First-principles data

Rb2TaSCl5 [I4mm] by r²SCAN => volume 28.7 Å³ per atom
GaAl2As3 [Imm2], at 4 GPa by GFN1-xTB (tight binding) => volume 21.2 Å³ per atom
CoNiCd2 [P4/mmm] by HSE => volume 14.7 Å³ per atom
Ge3Si11 [R3m], +0.8% uniaxial strain along [1-100] by Tersoff (force field) => volume 20.6 Å³ per atom
NbSi2 [Cmcm], +2.4% biaxial strain in the (001) plane by MACE-MPA-0 (machine-learned potential) => volume 15.2 Å³ per atom [measured: unstrained NbSi2 (P6222): volume = 14.60 Å³/atom (diffraction)]
Sb3Al2P3As2 [Imm2] by HSE => volume 25.9 Å³ per atom
LiF [P63/mmc] by r²SCAN => volume 9.3 Å³ per atom [measured: LiF (Fm-3m): volume = 8.17 Å³/atom (diffraction)]
ZnCdSe2 [P3m1], 4 + 4 superlattice by r2SCAN+D4 => volume 25.4 Å³ per atom
Ta5MoSi2 [P-4m2] by GGA-PBEsol => volume 15.9 Å³ per atom
A15 V3Ge by HSE12s => volume 13.0 Å³ per atom [measured: volume = 13.65 Å³/atom (diffraction)]
CaZn3SeTeS2 [Pmm2] by GGA-PBEsol => volume 24.6 Å³ per atom
chalcopyrite ZnGeAs2 [I-42d], -3% uniaxial strain along [100] by GGA-PBEsol => volume 22.1 Å³ per atom [measured: unstrained ZnGeAs2 (I-42d): volume = 22.40 Å³/atom (diffraction)]